According to PBEsol, CuZr4As(101) surface (P4/mcc) (film thickness 8.3 Å) has a computed band gap of 0.00 eV.
At the HSE06 level, Zn2BeSe2Te(11-20) surface (P3m1) (film thickness 4.0 Å) shows a computed band gap of 3.62 eV.
At the HSEsol level, a freestanding sheet of MnCa2I6 (P-31m) (2-layer stack) shows a computed band gap of 4.08 eV.
At the r²SCAN+SOC level, Pt2Nb(100) surface (Immm) (film thickness 5.6 Å) shows a computed band gap of 0.00 eV.
At the PBEsol level, Al2BaSi2(101) surface (I4/mmm) (film thickness 8.0 Å) shows a computed band gap of 0.00 eV.
According to HSE06, InCdAsS (R3m) has a computed band gap of 0.85 eV.
According to vdW-DF2, a slab cut parallel to the (110) plane of ZnCd2Se3 (film thickness ca. 8 Å, Miller–Bravais indices {21-30} in the hexagonal parent, Te substitution at the outermost Se positions) has a computed band gap of 1.47 eV.
According to LDA, GeSe2 (Fdd2) has a computed band gap of 1.55 eV. When GeSe2 (amorphous) is measured, the optical gap is 2.2 eV (optical absorption).
According to HSE06, PdLaSi(11-20) surface (P6_3/mmc) (film thickness 4.2 Å) has a computed band gap of 0.00 eV.
According to HISS, ZnHgBe2Te4(11-20) surface (P3m1) (film thickness 4.2 Å) has a computed band gap of 3.59 eV.
At the HSE06 level, Cu2YbLiP2(10-10) surface (P-3m1) (film thickness 3.4 Å) shows a computed band gap of 0.00 eV.
According to HSE06, Ga2PtZr(001) surface (Pnma) (film thickness 9.8 Å) has a computed band gap of 0.00 eV.
At the HISS level, AlAg8(100) surface (I4/mmm) (film thickness 8.5 Å) shows a computed band gap of 0.00 eV.
At the r²SCAN level, a slab cut parallel to the (010) plane of Mn2GeO4 (manganese orthogermanate) (roughly 14 angstroms thick) (remark: not the ground state) shows a computed band gap of 0.59 eV.
At the PBEsol level, Al2Ti2Hf(100) surface (P4/mbm) (film thickness 11.1 Å) shows a computed band gap of 0.00 eV.
At the HISS level, MnCuSrTe3(010) surface (P2_1/m) (film thickness 8.3 Å) shows a computed band gap of 0.00 eV.
According to HSE06, TlBeCl3(001) surface (C2/m) (film thickness 10.5 Å) has a computed band gap of 5.35 eV.
At the HSE06 level, Cu2CaBaSi2 (P-3m1) shows a computed band gap of 0.00 eV.
According to r²SCAN+D3(BJ), a freestanding sheet of TaSnTiS6 (Cm) (2-layer stack) has a computed band gap of 0.00 eV.
At the PBEsol level, Mg4Ca3(101) surface (I4/mmm) (film thickness 11.1 Å) shows a computed band gap of 0.00 eV.
At the HSE06 level, GaScMg(10-10) surface (P-62m) (film thickness 6.0 Å) shows a computed band gap of 0.00 eV.
According to HSE06, the (11-20) surface of RbScGeCl6 (P312) (10.0 Å film) has a computed band gap of 4.44 eV.
At the HSE06 level, Al6PdLa2(10-10) surface (P-3m1) (film thickness 10.5 Å) shows a computed band gap of 0.00 eV.
At the TASK level, In3BiTe (P21/m) shows a computed band gap of 0.00 eV.
At the LDA level, zinc-blende indium bismuthide shows a computed band gap of 0.00 eV.
According to HSE06, Si4GeCSn2 (Pm) has a computed band gap of 0.00 eV.
According to HSE06, InSbTe2(11-20) surface (R3m) (film thickness 6.4 Å) has a computed band gap of 0.24 eV.
At the HSEsol level, the (001) surface plane of ZnAs2 (zinc diarsenide) (P4_32_12) (film thickness 19.3 Å) shows a computed band gap of 1.72 eV. Experiment gives bulk ZnAs2 (monoclinic, P21/c) a band gap of 1.05 eV (exciton optical spectroscopy).
According to PBEsol, MgO3 (Aea2) has a computed band gap of 2.58 eV.
According to HSE06, CdBeSe2(010) surface (Pmc2_1) (film thickness 13.9 Å) has a computed band gap of 2.66 eV.
According to r²SCAN, Ba2SiSe2S3 (Cm) has a computed band gap of 1.21 eV.
According to HSE06, PdTa2(001) surface (P4/nmm) (film thickness 9.3 Å) has a computed band gap of 0.00 eV.